Crystal, Symmetry, Case, Functional, Remark, Result, experiment
Cr1 Hf2 N3, Immm, under biaxial strain of +0.75% in the (001) plane, DFT (r2SCAN), -, theoretical band gap Eg 0.0 eV, -
Al1 Au1 Ti1, I4mm, -, HSE12s, -, theoretical band gap Eg 0.0 eV, -
Ca1 La2 Se4, Fd-3m, lattice fixed to that of SrLa2Se4, hybrid DFT (HSE06), -, theoretical band gap Eg 3.2 eV, -
Be8 O7 Se1, P3m1, -, AM05, -, theoretical band gap Eg 4.2 eV, -
Cd1 N2 Si1, I-42d, at p = 20 GPa, DFT (r2SCAN), doubtful: two programs disagree under PBEsol, Δn (ne − no) -0.058, -
ordered AlP0.8As0.2, R3m, -, GFN1-xTB (tight binding), without LO-TO splitting, top zone-centre optical mode 428 cm-1, -
Ba2Bi3, Immm, -, r²SCAN+D3(BJ), -, atomic volume 39 Å³ per atom, "volume 38.43 Å³/atom (293 K, diffraction)"
C4 Nb1 Si3, Cm, -, GFN1-xTB (tight binding), -, mean density of states in a window of roughly ±0.2 eV centred on EF 0.780 states/eV per atom, -
NaSrAs, F-43m, -, optB88-vdW, without LO-TO splitting, top zone-centre optical mode 178 cm-1, -
Au1 Zn1 Zr2, I4/mmm, -, DFT (PBEsol), -, "stiffness matrix element C13 114.8 GPa; stiffness matrix element C33 197.2 GPa; stiffness matrix element C44 79.04 GPa; bare c-axis plasma frequency ωp,c 5.013 eV; ⟨ρλ⟩ (orientational average) 7.786 10⁻¹⁶ Ω m²; ρλ figure of merit for basal-plane transport 6.640 10⁻¹⁶ Ω m²", -
Ag1 Co1 Cu1 Ni1, Pmm2, -, optB88-vdW, -, total magnetic moment per atom 0.5 Bohr magnetons per atom, -
C1 Pb1 Si4, Imm2, -3.6% strain applied along the [010] axis, DFT (r2SCAN), -, atomic volume 19 Å³ per atom, -
Al2 Ge1 Se1, I-42d, under biaxial strain of +3% in the (001) plane, DFT (LDA), -, theoretical band gap Eg 1.0 eV, -
ordered Ga0.5Al0.5N, Pmn21, under biaxial strain of -3% in the (001) plane, DFT (PBEsol), -, theoretical band gap Eg 3.0 eV, -
CsNaMgSe2, I-4m2, -, DFT (r2SCAN), -, hole effective mass mh* harmonically averaged over directions 1.431 m₀; median optical transition energy 6.365 eV, -
polar orthorhombic HfO2, Pca21, +0.5% strain applied along the [100] axis, DFT (PBEsol), -, lowest optical-branch frequency at the BZ center (negative for an imaginary mode) 119.7 cm-1; isotropic average of the lattice thermal conductivity tensor at 300 K 10.90 W/(m·K); isotropic average of the lattice thermal conductivity tensor at 300 K in the absence of isotopic disorder 10.94 W/(m·K), unstrained HfO2 (phase not stated): thermal conductivity 1.67 W/(m K) (311 K)
Al1 La3 S1, Pm-3m, -, DFT (PBEsol), -, mean density of states in a window of roughly ±0.2 eV centred on EF 0.632 states/eV per atom; GH 28.12 GPa; E_Hill 72.47 GPa; stiffness matrix element C11 145.9 GPa; stiffness matrix element C12 12.78 GPa; stiffness matrix element C44 14.40 GPa, -
Hf1 N4 Nb1 Zr2, Pmm2, -, DFT (PBEsol), without LO-TO splitting, top zone-centre optical mode 660 cm-1, -
Ru5 Ti3, P-6m2, -, hybrid DFT (HSE06), -, mean density of states in a window of roughly ±0.2 eV centred on EF 0.942 states/eV per atom, -
Ag3 Mg2 Nb1, P4/mmm, -, r²SCAN+SOC, -, theoretical band gap Eg 0.0 eV, -
Co1 H6 Lu1, R-3m, under biaxial strain of +2.25% in the (0001) plane, DD-RSH-CAM, -, theoretical band gap Eg 3.2 eV, -
S1 Se1 Sn1, Pmn21, -, r²SCAN+D3(BJ), without LO-TO splitting, top zone-centre optical mode 324 cm-1, -
Al2 Ba1 Ge2, I4/mmm, -, DFT (PBEsol), -, (ρλ)_c 26.79 10⁻¹⁶ Ω m², -
BC8 Si, -, "under biaxial strain of -2.4% in the (001) plane, other dimensions fixed", hybrid DFT (HSE06), -, elastic strain energy 16.77 meV per atom; avg. in-plane stress (+ = tension) -6.449 GPa, -
Ca1 H6 Zr1, Fm-3m, -, hybrid DFT (HSE06), without LO-TO splitting, top zone-centre optical mode 1835 cm-1, -
ordered Zr0.5Ti0.5Ni3, Cmmm, -, vdW-DF, -, E_form -0.4 eV per atom, -
Hf1 Se2 Sn1 Te2, P-3m1, -2.4% strain applied along the [0001] axis, r²SCAN+D3(BJ), -, mean density of states in a window of roughly ±0.2 eV centred on EF 0.135 states/eV per atom; elastic strain energy 1.750 meV per atom; stress along the uniaxial loading direction (positive for tension) -0.836 GPa, -
Cs2Zn2AsSb, P-6m2, -, DFT (r2SCAN), -, E_form -0.5 eV per atom, -
ordered Sn0.5Ge1.5C, P3m1, under biaxial strain of +0.8% in the (0001) plane, PET-OMAD-S (machine-learned potential), -, lowest optical-branch frequency at the BZ center (negative for an imaginary mode) 76.52 cm-1, -
Hf1 S8 Ti2 Zr1, P3m1, -3% strain applied along the [11-20] axis, r²SCAN+D3(BJ), without LO-TO splitting, top zone-centre optical mode 388 cm-1, -
Hf1 Mo2 Ta8 Ti1, P-1, -, DFT (PBEsol), -, mean Hf–neighbor distance (8 nearest neighbors) 2.875 Å, -
In4AlPAs4, R3m, -, DFT (PBEsol), doubtful: the gap is so narrow that the bands may be crossed or inverted, theoretical band gap Eg 0.1 eV, -